{"compound": "La2AlSi2", "space_group": "Immm", "system": "on the lattice of La2InSi2", "method": "HSE06", "electronic density of states near the Fermi level (within about 0.2 eV) [states/eV per atom]": 0.586}
{"compound": "Au5 Pd1", "space_group": "#65", "method": "vdW-DF3-opt2", "electronic density of states near the Fermi level (within about 0.2 eV) [states/eV per atom]": 0.318}
{"compound": "Ba1 Cd1 Sr2", "space_group": "#139", "system": "using the BaSr2Zn cell parameters", "method": "r²SCAN+SOC", "electronic density of states near the Fermi level (within about 0.2 eV) [states/eV per atom]": 0.906}
{"compound": "Co2 Cu1 Nb1", "space_group": "#225", "system": "-1.5% (001) biaxial strain", "method": "AM05", "electronic density of states near the Fermi level (within about 0.2 eV) [states/eV per atom]": 0.372, "average Fermi velocity [10⁵ m/s]": 3.586, "elastic strain energy [meV per atom]": 0.941, "mean biaxial stress (tension positive) [GPa]": -0.740}
{"compound": "Fe1 O6 Y2 Zn1", "space_group": "#148", "system": "using the La2FeZnO6 cell parameters", "method": "PBEsol+SOC", "electronic density of states near the Fermi level (within about 0.2 eV) [states/eV per atom]": 0.600, "max. atomic spin moment ms [μ_B]": 1.738, "largest orbital moment magnitude on any atom [μ_B]": 0.113}
{"compound": "Ta2N", "space_group": "P63/mmc", "method": "r²SCAN+rVV10", "electronic density of states near the Fermi level (within about 0.2 eV) [states/eV per atom]": 0.477}
{"compound": "Al3 Ba2 Sn1", "space_group": "#25", "system": "using the Ba2Ga3Sn cell parameters", "method": "PBEsol+D3(BJ)", "electronic density of states near the Fermi level (within about 0.2 eV) [states/eV per atom]": 0.631}
{"compound": "LaAuPd2", "space_group": "R3m", "method": "HSE06", "electronic density of states near the Fermi level (within about 0.2 eV) [states/eV per atom]": 0.378, "average Fermi velocity [10⁵ m/s]": 6.408}
{"compound": "Al1 Ca1 Mg1 Zn2", "space_group": "#119", "method": "LDA", "electronic density of states near the Fermi level (within about 0.2 eV) [states/eV per atom]": 0.501}
{"compound": "NiAs-type CrSe", "space_group": "P63/mmc", "method": "r²SCAN", "remark": "not the ground state", "electronic density of states near the Fermi level (within about 0.2 eV) [states/eV per atom]": 0.356, "average Fermi velocity [10⁵ m/s]": 3.427, "spin polarization around the Fermi energy [%]": 99.37, "max. atomic spin moment ms [μ_B]": 3.857, "experiment": "ordered moment = 2.9 μB (powder, for Cr, in the basal plane, neutron diffraction)"}
{"compound": "Ni3 Ti2", "space_group": "#12", "system": "using the Ti2Au3 cell parameters", "method": "HSEsol", "electronic density of states near the Fermi level (within about 0.2 eV) [states/eV per atom]": 0.477}
{"compound": "SrCoZn6", "space_group": "P4/mmm", "method": "PBEsol+SOC", "electronic density of states near the Fermi level (within about 0.2 eV) [states/eV per atom]": 0.705, "max. atomic spin moment ms [μ_B]": 0.769, "largest orbital moment magnitude on any atom [μ_B]": 0.068}